First-principles data

Compound	Space group	System	measured	Method	Remark	Incompressibility [GPa]
WMo2	Fmmm	on the lattice of NbMo2	-	PET-MAD-S 1.6 (machine-learned potential)	-	200
AgRu3	Pm-3m	-	-	PBE+D3(BJ)	-	249
TiMoRu3Ni3	P4mm, #99	-	-	MACE-MPA-0 (machine-learned potential)	-	217
SnSe2	I-42d, #122	-	-	PBE	-	10
PbGeO2	P4mm, #99	-	-	rev-vdW-DF2	-	42
HfZrO4	I-4m2, #119	-	-	PBEsol	-	190
ZnSnO3	R32	-	-	MACE-MPA-0 (machine-learned potential)	-	157
Al2AsSb	P3m1	-	-	PBE+D3(BJ)	-	60
CuCr4AlTe8	F-43m	-	-	MACE-MPA-0 (machine-learned potential)	-	56
BaCaTi2O6	P4mm	-	-	PBE	doubtful	71
Ta2MoC3	P-3m1, #164	-	-	PET-OMat-S (machine-learned potential)	-	315
full-Heusler AlTaFe2	-	-	-	SevenNet-l3i5 (machine-learned potential)	-	259
Rh	-	-	bulk modulus 270.4 GPa (300 K)	PBE	-	253
Ag3Cu2NiIn2	Amm2	-	-	PET-OMat-S (machine-learned potential)	-	97
cinnabar-type HgSe	-	-	HgSe (zincblende, F-43m): bulk modulus 50 GPa	PET-OMat-S (machine-learned potential)	-	12
beta-AgMg	-	on the lattice of AgCd	unstrained AgMg (beta', Pm-3m): bulk modulus 68.6 GPa (single crystal, 77 K, from single-crystal elastic constants)	PBE	-	52
HfTi2N3	P-3m1, #164	-	-	PET-MAD-S 1.6 (machine-learned potential)	-	236
TaN	P63mc, #186	-	TaN (P-6m2): bulk modulus 369 GPa (powder, synchrotron XRD in a diamond anvil cell to 41 GPa)	PET-MAD-S 1.6 (machine-learned potential)	-	270
Mg5Se4Te	I-4m2	-	-	PET-MAD-S 1.6 (machine-learned potential)	-	45
Mo4Se5Te3	P3m1	-	-	PET-MAD-S 1.6+D3(BJ) (machine-learned potential)	-	41
Ba2RuNbO6	Fm-3m, #225	-	-	MACE-MPA-0 (machine-learned potential)	-	157
Sn2SSe	R-3m, #166	-	-	PBE	-	50
HfWO5	Pm, #6	-	-	PET-OMat-S (machine-learned potential)	-	121
MnCr2O4	I41md, #109	-	MnCr2O4 (Fd-3m): bulk modulus 212 GPa (powder, 300 K, synchrotron XRD in helium-loaded diamond-anvil cell)	PET-OMat-S (machine-learned potential)	doubtful	163
NbSi4C5	P3m1	-	-	GFN1-xTB (tight binding)	doubtful: the cell is unstable against strain in DFT	177
wurtzite ZnS	-	-	bulk modulus 76 GPa (single crystal)	r²SCAN	-	80
CdSnSTe	R3m, #160	-	-	MACE-MPA-0 (machine-learned potential)	-	33
HfOS	P213, #198	-	-	PBE	-	138
InAl2As3	P3m1, #156	-	-	PET-MAD-S 1.6 (machine-learned potential)	-	64
PbZrO3	Pm-3m, #221	on the lattice of PbTiO3	PbZrO3 (orthorhombic (I), Pbam): bulk modulus 154 GPa (Birch-Murnaghan fit with K' fixed at 4, high-pressure X-ray diffraction)	PBE	-	301
CaZn5O6	R3, #146	-	-	SevenNet-0 (machine-learned potential)	-	113
C15 HfZn2	-	-	-	r²SCAN	-	121